formula	space group	method	mean atomic volume [Å^3/atom]	experiment
Sc3H2S2	R-3m	DFT (r2SCAN)	14.0	-
LaZnSiH	P3m1	hybrid DFT (HSE06)	17.0	-
NdAsSe	Amm2	r2SCAN+rVV10	24.4	-
BiSb3	R-3m	DFT (r2SCAN)	32.9	-
VTc	Pm-3m	DFT-PBEsol	13.3	volume 13.77 Å³/atom (diffraction)
ZnBe2O3	I-4m2	DFT (r2SCAN)	8.3	-
Ba3La2Ge2Se4	R-3m	r2SCAN+rVV10	31.0	-
LuAlTeO6	P312	DFT (r2SCAN)	11.5	-
Bi5Pd2Ge3Sb5O30	C2	r2SCAN+rVV10	12.8	-
Sb3AsO6	P21	hybrid DFT (HSE06)	20.6	-
Hf2SnO6	P42/mnm	hybrid DFT (HSE06)	12.4	-
Hg2GeSe4	I-42m	r2SCAN+rVV10	27.9	Hg2GeSe4 (I-4): volume 25.87 Å³/atom (150 K, diffraction)
Mg2CdTe3	P42/mmc	DFT (r2SCAN)	42.6	-
Rh2Zn	Immm	DFT (r2SCAN)	13.7	-
BaSnS	P4/nmm	r2SCAN+rVV10	32.5	-
Ca5Ti4O13	Cmc21	DFT (r2SCAN)	11.5	-